r2SCAN-L run on Zr6GeSb2 (P-62c) (remark: doubtful: it includes the strain energy of another functional's geometry) finished: E_f = -0.64 eV atom⁻¹
PET-OMat-S (machine-learned potential) run on PtNiSi (P4/nmm) finished: second-order elastic constant C44 = 56.35 GPa, Hill-averaged Poisson ratio = 0.364, longitudinal wave velocity of the polycrystalline aggregate = 4.916 km s⁻¹, speed of sound (shear waves, polycrystal) = 2.271 km s⁻¹, elastic Debye temperature θD = 324.8 K
MACE-MPA-0 (machine-learned potential) run on AgTmTe2 (R-3m) (remark: without LO-TO splitting) finished: highest phonon wavenumber at q = 0 (without LO–TO splitting) = 124 cm-1
vdW-DF-cx run on In4N2PSb (Cm) finished: average DOS within approximately ±0.2 eV of the Fermi level = 0.181 states/eV per atom
PBEsol+D3(BJ) run on C12H4N2S2 (P-1) (remark: doubtful: it includes the strain energy of another functional's geometry) finished: E_f = 0.25 eV atom⁻¹
DFT-PBEsol run on Ag2SrTe2 (C2/c) finished: E_f = -0.63 eV atom⁻¹
MACE-MPA-0 (machine-learned potential) run on CuKRb2Cs2Sb2 (R-3m), biaxially strained by -1% in the (10-10) plane finished: elastic strain energy = 0.658 meV per atom, average in-plane normal stress (+ tensile, − compressive) = -0.251 GPa
DFT-PBEsol run on NaBaSeF (P4/nmm) finished: E_f = -2.37 eV atom⁻¹
DFT-HSE06 run on InPd3 (Fm-3m) (remark: doubtful: it includes the strain energy of another functional's geometry) finished: E_f = -0.62 eV atom⁻¹ [expt.: InPd3 (I4/mmm): formation enthalpy -212.6 kJ/mol (powder, 320 K, liquid-tin solution calorimetry)]
HSE12s run on Mn2Ge (P63/mmc), spins alternating (11-20) planes (remark: doubtful: it includes the strain energy of another functional's geometry) finished: energy relative to the FM-initialized state = -65.75 meV per Mn atom
DFT-PBEsol run on CoFe2Ge (P4/mmm) finished: total magnetic moment per atom = 1.27 μB/atom [expt.: CoFe2Ge (F-43m): saturation moment per atom 1.35 μB (polycrystal, 5 K, SQUID magnetometry at 5 T)]
MACE-MPA-0 (machine-learned potential) run on AlNi2Mg2 (Immm), shear strain of +4.5% between the [001] and [100] directions finished: elastic strain energy = 4.263 meV per atom, shear stress τ = 1.943 GPa
DFT-PBEsol run on Cd3SbCl3 (Pm) finished: bulk modulus B = 12 GPa
optB88-vdW run on Si6H18F2N2Pd (C2/m) finished: calculated band gap = 2.13 eV
GFN1-xTB (tight binding) run on SnSi7C8 (R3m) finished: mh* (harmonic average over directions) = 1.642 m_0
DFT-HSE06 run on ScHf2N (P6_3/mmc) finished: average volume per atom = 17.7 A^3/atom
BLYP run on SnZn5Se4Te2 (Pmm2) finished: average DOS within approximately ±0.4 eV of the Fermi level = 0.314 states/eV per atom
DFT-r2SCAN run on sigma-dinickel diphosphate (P2_1/c) (remark: not the ground state) finished: average volume per atom = 10.3 A^3/atom [expt.: volume 10.68 Å³/atom (diffraction)]
DFT-HSE06 run on Al4AgLi3O8 (R-3m) finished: calculated band gap = 5.27 eV
DFT-PBEsol run on Hg4Rh3Ru3Cr2 (Pmmm) finished: average DOS within approximately ±0.4 eV of the Fermi level = 1.087 states/eV per atom, spin polarisation of the electronic states near the Fermi level = 8.12 %, largest on-site spin moment = 1.125 Bohr magnetons
HISS run on Nb4Cu3 (P6/mmm) finished: lowest zone-center optical phonon frequency (negative if imaginary) = 111.2 cm-1
HSEsol run on magnesium aluminium oxide (R3m), -3.6% [11-20] uniaxial strain finished: calculated min. direct gap = 6.672 eV, elastic strain energy = 11.84 meV per atom, uniaxial stress (tension positive) = -11.60 GPa
r2SCAN+SOC run on A15 IrTi3 (Pm-3n), +2% [001] uniaxial strain finished: average DOS within approximately ±0.2 eV of the Fermi level = 1.221 states/eV per atom, elastic strain energy = 0.786 meV per atom, uniaxial stress (tension positive) = 1.146 GPa
evGW0+BSE run on Al2BiLaO6 (P-3m1), with the lattice vectors of LaYAl2O6 finished: power reflection coefficient at 589 nm = 13.34 %, real part of the complex refractive index at 589 nm = 2.151